Simulation summary

compound	symmetry	theory	V/N [Å³/atom]	measured
Ga2SiSe	I-42d, tetragonal	r²SCAN+rVV10	22.9	-
thallium lead oxide (Tl2PbO4)	Fd-3m, cubic	DFT-HSE06	16.5	-
rock-salt TbSe	Fm-3m	r²SCAN+rVV10	23.8	volume = 23.65 Å³/atom (diffraction)
K3AgSn3Se8	P4/nbm	r²SCAN+rVV10	29.2	-
sodium calcium lutetium fluoride (NaCaLuF6)	P3, trigonal	HSEsol	11.6	-
MgGeTeO6	R3, rhombohedral	DFT-HSE06	11.5	-
Cu3SbS4	Pmn2_1, orthorhombic	HSE06+D3	18.8	Cu3SbS4 (I-42m): volume = 19.49 Å³/atom (diffraction)
PbZrO4	P2/c	DFT-r2SCAN	13.2	-
GaSiO3	P4_32_12, tetragonal	DFT-r2SCAN	15.4	-
AgNb2Se4	P3m1	r²SCAN+rVV10	21.3	-
calcium cadmium arsenide (CaCd2As2)	P-3m1, trigonal	DFT-r2SCAN	24.2	volume = 23.99 Å³/atom (diffraction)
PrCuO2	R-3m	DFT-HSE06	17.7	volume = 17.34 Å³/atom (diffraction)